LDA run on AuSr₂ (Fm3̄m) finished: V/N = 34 Å³ per atom
HSE06 run on Ba₂SeH₂ (I4/mmm), under biaxial strain of -0.5% in the (100) plane (remark: without LO-TO splitting) finished: highest-frequency Γ mode without LO–TO splitting = 862 cm^-1
r²SCAN run on Ir₂Si₃ (P3̄m1) finished: (ρλ)_c = 34.25 10⁻¹⁶ Ω m²
PET-MAD-S 1.6 (machine-learned potential) run on calcite (calcium carbonate), under biaxial strain of +2.25% in the (101̄0) plane finished: V/N = 13 Å³ per atom [experiment: unstrained CaCO3 (R-3c): volume 12.25 Å³/atom (295 K, diffraction)]
PBEsol run on TiTaNbAl9 (Fmm2) finished: V/N = 16 Å³ per atom
PET-OMAD-S (machine-learned potential) run on barium orthothiosilicate (Ama2) (remark: without LO-TO splitting) finished: highest-frequency Γ mode without LO–TO splitting = 505 cm^-1
PBEsol+DMFT run on Mn₄Co₃Fe (Im3̄m) finished: maximum long-time d-shell magnetic moment in the paramagnetic phase = 3.172 μ_B, maximum instantaneous local moment of a d shell = 3.425 μ_B
r2SCAN+D3(BJ) run on VTi2Se6 (R-3), on the lattice of SnTi2Se6 finished: DOS within ~0.2 eV of EF = 0.376 states/eV per atom, spin polarization P close to the Fermi level = 63.50 %, maximum site-projected spin moment = 1.520 μ_B
r2SCAN+D3(BJ)-ATM run on ordered Mg₀.₄Cd₀.₆S (Imm2), under biaxial strain of +2% in the (100) plane finished: elastic strain energy = 5.648 meV per atom, average in-plane stress (tensile positive) = 1.901 GPa
r²SCAN run on BaMgAg2Si (I-4m2), on the lattice of BaMgAg2Al finished: DOS within ~0.2 eV of EF = 0.420 states/eV per atom, free-carrier plasma energy averaged over all directions = 3.713 eV, Drude ħω_p (ab-plane component) = 3.951 eV, Drude plasma frequency for light polarized along c = 3.184 eV, ρ0λ averaged over transport directions = 22.66 10⁻¹⁶ Ω m², in-plane ρλ product = 19.43 10⁻¹⁶ Ω m²
r²SCAN run on SnGe (Pmna), -1% uniaxial strain along [010] finished: cell parameter a = 4.319 Å, unit-cell parameter b = 8.631 Å, cell length c = 6.124 Å, density = 5.566 g/cc, average distance from each atom to its closest neighbor = 2.562 Å, minimum first-shell coordination distance d_min of Sn = 2.645 Å
DD-r2SCANH run on PbSWO6 (P3), on the lattice of BaSWO6 finished: computed minimum direct band gap = 5.274 eV
HSE06 run on ordered TaAl₁.₅In₀.₅ (Fmmm) finished: V/N = 22 Å³ per atom
HSE06+BSE run on TiLa₂MgO₆ (C2/m), +2.4% axial strain in the [001] direction (remark: doubtful) finished: exciton binding energy (lowest direct state) = 0.764 eV, lowest bright exciton energy = 4.214 eV, RI at 589 nm (incl. excitons) = 2.284
PET-OMat-S (machine-learned potential) run on Pt₈Ta (I4/mmm) (remark: without LO-TO splitting) finished: highest-frequency Γ mode without LO–TO splitting = 171 cm^-1
vdW-DF-C09 run on TaAu4 (C2/m), on the lattice of VAu4 finished: DOS within ~0.4 eV of EF = 0.691 states/eV per atom
PET-MAD-S 1.6 (machine-learned potential) run on FrNa2I2Br (Cm) (remark: without LO-TO splitting) finished: highest-frequency Γ mode without LO–TO splitting = 168 cm^-1
HSE03 run on MoTa₄ (R3̄m) (remark: without LO-TO splitting) finished: highest-frequency Γ mode without LO–TO splitting = 215 cm^-1
PBEsol+D3 run on AuBa₂O₂F (R3̄m) finished: V/N = 22 Å³ per atom
r²SCAN run on ZnCd₄S₃Te₂ (R3m) finished: wavenumber of the lowest-lying optical phonon at the Brillouin zone centre (negative if imaginary) = 20.51 cm^-1
PBEsol+DMFT run on NiMn₂Pt₆Fe₃ (C2/m) (remark: not the ground state) finished: maximum long-time d-shell magnetic moment in the paramagnetic phase = 3.781 μ_B, maximum instantaneous local moment of a d shell = 3.912 μ_B
PBEsol run on LiNaRb₂S₂ (P4̄m2) finished: bulk modulus B0 = 26 GPa
r2SCAN+SOC run on pyrochlore calcium pyrotantalate, uniaxial strain ∥ [111]: -4.5%, transverse dimensions constant finished: elastic strain energy = 27.63 meV per atom, uniaxial stress (tension positive) = -15.61 GPa
LDA run on ordered W₀.₂₅Mo₀.₇₅S₂ (P6̄m2) finished: directional harmonic mean hole mass ⟨1/mh*⟩⁻¹ = 0.671 m₀, Voigt–Reuss–Hill shear modulus = 49.97 GPa, modulus of elasticity (Hill average) = 119.9 GPa, single-crystal elastic constant C11 = 250.3 GPa, single-crystal elastic constant C12 = 59.55 GPa